crystal	space group	case	method	remark	volume [Å³/atom]	experiment
CaMg₂NBi	P4/mmm, #123	-	DFT (LDA)	-	18.3	-
BaCaTe₂	R-3m, #166	-	PBEsol+D3	-	35.6	-
ZnHfN₂	R-3m, #166	-	SevenNet-l3i5 (machine-learned potential)	-	11.3	-
TiCo₇	Fm-3m, #225	-	r²SCAN+rVV10	doubtful	11.2	-
α′-CoFe	-	under biaxial strain of -2.4% in the (110) plane	MACE-MPA-0 (machine-learned potential)	-	11.3	unstrained CoFe (Pm-3m): volume = 11.66 Å³/atom (diffraction)
Pb₂SnSe₂Te	P-3m1, #164	under biaxial strain of +1.5% in the (10-10) plane	TM	-	30.0	-
VW	Fd-3m, #227	under biaxial strain of +1.5% in the (111) plane	DFT (PBEsol)	-	14.5	-
InAu₂ZnAl	P3m1, #156	-	LAK	-	20.5	-
TiP	R3m, #160	-	AM05	-	15.0	-
PdNi₂InSb	P3m1, #156	-	hybrid DFT (HSE06)	-	16.3	-
Y4O4I3Br	Cm	-	rVV10	-	23.4	-
TiNiGa	P-62m	-	SG4	-	13.5	volume = 14.08 Å³/atom (diffraction)